Computed values

InGa7As8 [Pm], neutral As vacancy (site 8 of 8), 32-atom cell
functional: r2SCAN
average outward movement of the atoms coordinating the defect site: -0.083 Å
largest displacement of a host atom: 0.461 Å

WPt$_5$ [Cmmm, no. 65]
functional: PET-OMat-S (machine-learned potential)
G$_{VRH}$: 83.43 GPa
VRH-averaged elastic modulus E: 225.2 GPa
VRH Poisson's ratio: 0.350
longitudinal sound velocity v$_l$ (polycrystalline): 4.196 km s⁻¹
S-wave velocity of the polycrystalline material: 2.016 km s⁻¹
Debye temperature from elastic constants: 269.9 K

Hf3ZrO [P1], neutral Zr vacancy (12-fold site), 30-atom cell, from the pure elements
functional: PBEsol
defect formation enthalpy ΔH$_f$: 3.1 eV

(001) NiB surface [Cmcm, no. 63], 5.9 Å film
functional: r2SCAN
mean NN distance: 1.919 Å
z$_{max}$ − z$_{min}$ of the slab's atomic positions: 4.336 Å
shortest interatomic distance: 1.782 Å

CaYCu$_2$Ge$_2$ [P-3m1, no. 164], neutral Cu$_\text{Ge}$ center, 24-atom cell, from the pure elements
functional: PBEsol
remark: doubtful
defect formation enthalpy ΔH$_f$: 1.5 eV

Ta$_3$NiS$_6$ [P6$_3$22, no. 182], neutral Ni$_\text{Ta}$ center (site 2 of 2), 40-atom cell, from the pure elements
functional: PBEsol
defect formation enthalpy ΔH$_f$: 3.6 eV

Zr$_6$FeGa$_2$ [P-62m, no. 189], neutral N$_\text{i}$ center, 27-atom cell
functional: r2SCAN
largest displacement of a host atom: 0.586 Å

SrScSn [P4/nmm], (100) surface, 9.5 Å film
functional: r2SCAN
electron affinity (EA): 3.0 eV

Y3O4Cl [Cmcm], N substituting for O (site 1 of 3), 1 in 16
functional: LDA
net magnetic moment of the simulation cell (spin only): 1 μ_B
maximum local spin moment: 0.910 μ_B

(100) V$_2$Al$_3$ surface [P4/m, no. 83], 9.0 Å film
functional: r2SCAN
mean NN distance: 2.555 Å
z$_{max}$ − z$_{min}$ of the slab's atomic positions: 7.753 Å
shortest interatomic distance: 2.401 Å

(110) Mg$_2$RhAu surface [P4/mmm, no. 123], 13.7 Å film
functional: r2SCAN
mean NN distance: 2.694 Å
z$_{max}$ − z$_{min}$ of the slab's atomic positions: 11.53 Å
shortest interatomic distance: 2.601 Å

In$_2$SnGeO$_7$ [Cm, no. 8]
functional: HSE06
theoretical band gap E$_g$: 3.4 eV

In3Al2AsSb4 [C2]
functional: mBEEF
theoretical band gap E$_g$: 0.6 eV

MgZn3O4 [Pmc21], P substituting for O (site 3 of 4), 1 in 16
functional: PBEsol+U
remark: doubtful
theoretical width of the largest electronic gap close to E$_F$: 0.475 eV
measured: MgZn3O4 (alloy, P63mc): band gap = 3.83 eV (film, optical absorption)

(11-20) MgCo$_4$Ga$_3$ surface [R-3m, no. 166], 4.0 Å film
functional: HSE06
net magnetization: 0.9 Bohr magnetons per atom

AgSb$_2$Te$_4$ [R-3m, no. 166], 2D form, 1 layer
functional: HSE06+D3(BJ)
remark: doubtful
work function: 5.0 eV

(100) Ca$_2$HfO$_4$ surface [Pbam, no. 55], 14.2 Å film
functional: PBEsol
γ$_{surf}$: 1.5 J/m²

Cu4Hf2Se5S [Pm]
functional: PBEsol
ΔE$_f$: -0.7 eV per atom

stannite Cu2HgSiTe4 [I-42m]
functional: r2SCAN
length of lattice vector a: 6.146 Å
c-axis lattice parameter: 11.86 Å
measured: a = 6.095 Å (tetragonal)

(100) Hf$_2$RuSi$_2$ surface [P4/mbm, no. 127], 18.8 Å film
functional: TM
remark: doubtful: it includes the strain energy of another functional's geometry
γ$_{surf}$: 2.8 J/m²

Ir2Si [Pnma], Ge substituting for Si, 1 in 8
functional: r²SCAN+SOC
remark: doubtful: it includes the strain energy of another functional's geometry
substitutional energy: 1.2 eV

Mg2La3Al7 [R-3m], neutral La vacancy (20-fold site), 48-atom cell
functional: r2SCAN
electronic density of states near the Fermi level (within about 0.4 eV): 0.378 states/eV per atom

Pb$_3$CdSnS$_5$ [Cm, no. 8], neutral H$_\text{i}$ center, 30-atom cell, from the pure elements
functional: r2SCAN
defect formation enthalpy ΔH$_f$: 1.5 eV

Sn$_2$ZnO$_3$ [Pmn2$_1$, no. 31], 2D form, 2 layers
functional: rVV10
theoretical band gap E$_g$: 1.7 eV